DFT results

| Crystal | Space group | Case | Functional | Remark | Result | measured |
|---|---|---|---|---|---|---|
| LuScCu2O2Se2 | P4mm | - | DFT-PBEsol | - | wavenumber of the lowest-lying optical phonon at the Brillouin zone centre (negative if imaginary) 50.26 1/cm | - |
| antimony(III) bromide | P-1 | pressurized to 2 GPa | rVV10 | - | atomic volume 31.0 Å3/atom | SbBr3 (P212121) at ambient pressure: volume = 34.39 Å³/atom (diffraction) |
| Co2FeCu7 | Pm | - | PET-OMat-S (machine-learned potential) | - | G_Hill 55.00 GPa; Young's modulus (Voigt–Reuss–Hill average) 147.1 GPa; maximum zone-centre vibrational frequency of the computational cell 278.1 1/cm; mixing energy relative to CoCu4 and CoFe4 in the R-3m structure 3.937 meV per atom; ν_VRH 0.337; longitudinal sound speed in the polycrystalline material 5.028 km s⁻¹ | - |
| Ca3GeF2 | Cmcm | - | DFT-r2SCAN | - | hole effective mass m_h* harmonically averaged over directions 0.420 m0 | - |
| Sb4AlNAs4 | I-4 | under uniaxial strain of +0.5% in the [110] direction | DFT-HSE06 | - | E(ε) − E(0) 0.077 meV per atom; uniaxial stress (tension positive) 0.203 GPa | - |
| magnesium gallium selenide | P-42m | - | PET-OMAD-S+D3(BJ) (machine-learned potential) | - | wavenumber of the lowest-lying optical phonon at the Brillouin zone centre (negative if imaginary) 74.79 1/cm | - |
| Cu2Zr8InMg | I4/mmm | - | DFT-r2SCAN | without LO-TO splitting | highest phonon wavenumber at q = 0 (without LO–TO splitting) 255 1/cm | - |
| SrMgAsO4F | C2/c | - | DFT-PBEsol | doubtful | hole effective mass m_h* harmonically averaged over directions 4.144 m0 | - |
| ordered Sn0.5Ge0.5S2 | Pc | - | DFT-PBEsol | - | bulk modulus 17 GPa | - |
| Zn2InBaGe | Imm2 | - | optB88-vdW | doubtful: it includes the strain energy of another functional's geometry | E_form -0.39 eV per atom | - |
| hcp ruthenium metal | P63/mmc | under uniaxial strain of +1% in the [1-100] direction | LDA (VWN)+SOC | - | calculated electronic band gap 0.00 eV | unstrained Ru (hexagonal, P63/mmc): band gap = 0 eV (a metal, no gap) |
| Al2TeSe4 | I4/m | at 1.5 GPa | DFT-r2SCAN | - | wavenumber of the lowest-lying optical phonon at the Brillouin zone centre (negative if imaginary) 97.23 1/cm; mean κ_lat (T = 300 K) 5.432 W m-1 K-1; basal-plane (⊥ c) lattice thermal conductivity at T = 300 K 4.658 W m-1 K-1; lattice thermal conductivity in the c direction at 300 K 6.981 W m-1 K-1; orientation-averaged phonon thermal conductivity at 300 K for isotopically pure material 5.598 W m-1 K-1 | - |
| HgPAs | R3m | - | PET-OMat-S (machine-learned potential) | doubtful: it relaxed to a cell whose proportions differ from the given one's by over 8% | elastic constant C44 1.80 GPa; ν_VRH 0.231 | - |
| CaPdF6 | Fm-3m | - | SevenNet-0 (machine-learned potential) | without LO-TO splitting | highest phonon wavenumber at q = 0 (without LO–TO splitting) 583 1/cm | - |
| In2BaP2 | R-3m | - | TASK | - | calculated electronic band gap 0.95 eV | - |
| CuAu2Ta | P4/mmm | - | EAM (force field) | doubtful: it relaxed to a cell whose proportions differ from the given one's by over 8% | G_Hill 20.06 GPa; Young's modulus (Voigt–Reuss–Hill average) 57.07 GPa; elastic constant C11 123.3 GPa; elastic constant C12 120.3 GPa; elastic constant C13 137.0 GPa; elastic constant C33 175.4 GPa | - |
| Mg2CdZn2O5 | R-3m | - | DFT-PBEsol | - | static k value 18.1 | - |
| Ga3AlAg6Ca2 | P-6m2 | - | PET-OMat-S (machine-learned potential) | - | wavenumber of the lowest-lying optical phonon at the Brillouin zone centre (negative if imaginary) 44.74 1/cm | - |
| Sc3CuP2Te2 | P-4m2 | - | DFT-r2SCAN | - | wavenumber of the lowest-lying optical phonon at the Brillouin zone centre (negative if imaginary) 43.61 1/cm | - |
| GaTi3C | Pm-3m | - | PET-OMat-S (machine-learned potential) | - | longitudinal sound speed in the polycrystalline material 7.129 km s⁻¹; polycrystalline shear wave velocity 4.065 km s⁻¹; θ_D from the mean sound velocity 552.6 K | - |
| Sn2Hg2ZnS5 | R3m | - | PET-MAD-S 1.6 (machine-learned potential) | without LO-TO splitting | highest phonon wavenumber at q = 0 (without LO–TO splitting) 306 1/cm | - |
| MnHgSe2 | R-3m | - | DFT-PBEsol | without LO-TO splitting | highest phonon wavenumber at q = 0 (without LO–TO splitting) 294 1/cm | - |
| Cu2IrMg | P4/mmm | - | DFT-HSE06 | - | calculated electronic band gap 0.00 eV | - |
| LuAuSSe | R-3m | - | r2SCANh | - | calculated electronic band gap 1.67 eV | - |